First-principles data

Sn2CdBeAs4 (I-42m)
functional: the study of doping limits (r²SCAN+rVV10, against HSE06's band edges)
n-type doping limit (E_CBM − EF): -0.49 eV
p-type doping limit relative to the valence band maximum: 0.01 eV
min(n-type doping limit below CBM, p-type doping limit above VBM): -0.49 eV

barytocalcite BaCaC2O6
functional: an estimate of Ce³⁺'s light (r²SCAN+U ΔSCF and a learned potential's force constants)
estimated Stokes shift of the Ce³⁺ emission: 0.18 eV
estimated bandwidth of each component of the Ce³⁺ emission doublet at 300 K: 175 meV

CsAsS (R-3)
functional: DFT-HSE06
calculated lowest direct bandgap: 2.53 eV

Ga2BiAsO6 (R3)
functional: DFT-r2SCAN
ε_elec from r2SCAN: 3.94

CuPt2Co (P4/mmm)
functional: DFT-r2SCAN
rigidity modulus: 91 GPa
elastic modulus: 239 GPa

K3SeF (Pnma), (120) surface
functional: DFT-r2SCAN
surface energy: 0.36 J m-2

TaCuO3 (10-14) (R-3c)
functional: DFT-r2SCAN
surface energy: 0.94 J m-2

MoNb2TiO10 (P2_1/m)
functional: DFT-HSE06
calculated lowest direct bandgap: 3.84 eV

CsRbAuTl2In4 (P4/nmm)
functional: r²SCAN+rVV10
volume per atom: 31.8 Å³/atom

Mo3B (Cmcm)
functional: DFT-r2SCAN
magnetic moment: 0.00 μB per atom

Nb6Zr20CaN27 (Fm-3m)
functional: DFT-PBEsol
calculated density: 7.47 g/cc
energy relative to competing phases: 37 meV per atom
density of states at the Fermi level: 0.29 per eV per atom

AgCuHgSnS4 (I-4)
functional: DFT-HSE06
calculated band-gap energy: 0.75 eV

Ta2Hf2Mg3N8 (C2/m)
functional: DFT-HSE06
magnetic moment: 0.00 μB per atom

WNiBiNaO6 (P2_1)
functional: DFT-HSE06
magnetic moment: 0.00 μB per atom

Zr3TeO8 (P-1)
functional: DFT-r2SCAN
calculated density: 5.90 g/cc
energy relative to competing phases: 45 meV per atom
atomization energy per atom: 6.54 eV/atom

Cu2Bi2Pb2O4TeSe (Pmma)
functional: r²SCAN+rVV10
rigidity modulus: 27 GPa
elastic modulus: 68 GPa

Cd6Ag8Pd3Ba2 (10-11) (R-3m)
functional: DFT-r2SCAN
surface energy: 0.72 J m-2

ScNd2Si2 (P4/mbm)
functional: DFT-r2SCAN
remark: 4f moments left out
maximum local magnetic moment: 0.15 Bohr magnetons
magnetization: 0.04 T
Fermi-level spin polarization magnitude: 12 %
energy gain of the FM state over the most stable alternative spin configuration: 5 meV per magnetic atom

AgHf2Te (P4/nmm)
functional: DFT-r2SCAN
volume per atom: 22.8 Å³/atom

Be2GeSiP4 (I-42m), interstitial H
functional: r²SCAN+rVV10, against HSE06's band edges
ΔE_form(H_i, q = +1) at the VBM: 0.95 eV

Ru12CrGe10As (P3)
functional: r²SCANh
maximum local magnetic moment: 3.01 Bohr magnetons
magnetization: 0.00 T
energy gain of the FM state over the most stable alternative spin configuration: -5 meV per magnetic atom

Nb4Hf3Sr2Ba2O15 (P4/mmm)
functional: DFT-r2SCAN
calculated density: 7.44 g/cc
energy relative to competing phases: 18 meV per atom
atomization energy per atom: 6.88 eV/atom
density of states at the Fermi level: 0.10 per eV per atom

La4C9 (I-43d)
functional: r²SCAN+rVV10
volume per atom: 15.6 Å³/atom

Zr2Fe3Ni (P63/mmc), (11-22) surface
functional: DFT-r2SCAN
vacuum work function: 3.83 eV